Computed values

| compound | symmetry | case | observed | functional | result |
|---|---|---|---|---|---|
| α-quartz SiO2 | P3221 | -3% biaxial strain in the (0001) plane | unstrained SiO2 (P3121): volume 12.56 Å³/atom (diffraction) | revPBE | mean atomic volume 12.6 Å³/atom |
| cadmium thiogallate (CdGa<sub>2</sub>S<sub>4</sub>) | Fd-3m, cubic | - | CdGa2S4 (I-4): hole mass 0.59 m_e (single crystal, 10 K, analysis of measured exciton spectra) | optB88-vdW | harmonic average of the effective mass of holes over crystal directions 0.744 m_e; G<sub>Hill</sub> 22.94 GPa; VRH-averaged elastic modulus E 62.27 GPa; elastic stiffness constant C<sub>11</sub> 82.92 GPa; elastic stiffness constant C<sub>12</sub> 67.46 GPa |
| CuNi | Fdd2, orthorhombic | - | - | PBEsol | E<sub>form</sub> 0.04 eV per atom |
| TiZr<sub>2</sub>HfO<sub>8</sub> | Amm2, orthorhombic | - | - | PBEsol | unit cell dimension a 3.530 Å; lattice parameter b 7.049 Å; c 10.32 Å; crystal density 6.941 g/cc; ⟨d<sub>NN</sub>⟩ 2.005 Å |
| NbAgNa<sub>2</sub>O<sub>4</sub> | P-6m2, hexagonal | - | - | PBE | crystal density 4.305 g/cc; ⟨d<sub>NN</sub>⟩ 2.068 Å; unit cell dimension a 3.627 Å; c 10.52 Å; average nearest-neighbor distance at the 3-coordinate Ag site 2.094 Å |
| Cr<sub>22</sub>WC<sub>6</sub> | Fm-3m, cubic | - | - | PBE | unit cell dimension a 10.60 Å |
| Rb<sub>2</sub>Mg<sub>2</sub>SbBi | P4mm, tetragonal | - | - | PBE+D3(BJ) | harmonic average of the effective mass of holes over crystal directions 0.441 m_e |
| cubic ZrO2 | Fm-3m | - | volume 10.99 Å³/atom (diffraction) | revPBE | mean atomic volume 11.3 Å³/atom |
| Al<sub>4</sub>NiCoRh<sub>2</sub> | P4/mmm, tetragonal | - | - | PBE | magnetic moment 0.04 μ_B/atom |
| CuAg<sub>2</sub>Co | P-6m2, hexagonal | - | - | PBE | E<sub>form</sub> 0.29 eV per atom |
| Zr<sub>3</sub>CN<sub>2</sub> | C2/m, monoclinic | C2/m site ordering, fraction of unlike pairs = 56% | - | PET-OMat-S (machine-learned potential) | E<sub>form</sub> -1.56 eV per atom |
| VNb<sub>3</sub>Ta<sub>2</sub>N<sub>6</sub> | P3m1, trigonal | P3m1 site ordering, fraction of unlike pairs = 5% | - | PBEsol | E<sub>form</sub> -1.34 eV per atom |
| In<sub>4</sub>Ni<sub>3</sub>Pt | R3, rhombohedral | - | - | LDA | density of states N(E) averaged over approximately E<sub>F</sub> ± 0.2 eV 0.419 states/eV per atom |
| Ga3AlAs4 | Pm | -2% biaxial strain in the (001) plane | - | PET-MAD-S 1.6 (machine-learned potential) | mean atomic volume 22.1 Å³/atom |
| gallium nitride (GaN) | - | uniaxial strain ε = +1% along [11-20] | unstrained GaN (wurtzite, P63mc): electronic permittivity 5.47 (300 K), refractive index 2.33 (visible range) | PBEsol | frequency of the lowest Γ-point optical mode (negative values denote imaginary frequencies) 136.1 cm^-1; average high-frequency dielectric constant 5.928; mean long-wavelength refractive index 2.435 |
| TiPt3SSe7 | Pm | +2.4% uniaxial strain along [010] | - | PBE+D3(BJ) | density of states N(E) averaged over approximately E<sub>F</sub> ± 0.4 eV 0.272 states/eV per atom; strain energy 4.149 meV/atom; uniaxial tensile stress (negative in compression) 2.816 GPa |